DFT results

* ZnTe in F-43m, -1.6% uniaxial strain along [001]: PET-OMAD-S (machine-learned potential) volume per atom 27.9 Å³/atom; vs measured: unstrained ZnTe (F-43m): volume = 28.22 Å³/atom (diffraction)
* Zn₄SSe₃ in Pmm2, no. 25, at p = 4 GPa: rev-vdW-DF2 volume per atom 18.9 Å³/atom
* Zr₄Se₅S₃ in Cm, no. 8: r²SCAN+D3(BJ) volume per atom 24.4 Å³/atom
* WTiO4 in Pnc2: PBE volume per atom 10.9 Å³/atom
* In₂AlBN₄ in Cm, no. 8: PBEsol volume per atom 11.4 Å³/atom
* cubic SrZrO₃: PBE volume per atom 14.5 Å³/atom; vs measured: SrZrO3 (Pnma): volume = 13.79 Å³/atom (diffraction)
* Ti₂SiGe in Pmmm, no. 47: PBEsol volume per atom 14.9 Å³/atom
* CsCl-type IrAl: SCAN volume per atom 13.1 Å³/atom
* ZrNbN₂ in P4/mmm, no. 123, -3% [110] uniaxial strain: PBE volume per atom 11.2 Å³/atom
* Co₄NiSi₁₀ in Immm, no. 71: MACE-MPA-0 (machine-learned potential) volume per atom 13.0 Å³/atom
* CuAu-ordered GaAlAs₂ in P4̄m2, no. 115: PBE volume per atom 23.6 Å³/atom
* Mn₂SbPSe₆ in R3, no. 146, -2.4% (0001) biaxial strain: rVV10 volume per atom 24.0 Å³/atom
* Al₅P₃As₂ in R3m, no. 160: SevenNet-l3i5 (machine-learned potential) volume per atom 21.8 Å³/atom
* TiO2(B) in C2/m: GFN1-xTB (tight binding) volume per atom 10.6 Å³/atom; vs measured: TiO2 (P42/mnm): volume = 10.41 Å³/atom (diffraction)
* SnPI in Cm: PBEsol volume per atom 30.3 Å³/atom
* MnCoF₄ in P4̄m2, no. 115: PBE+U volume per atom 11.6 Å³/atom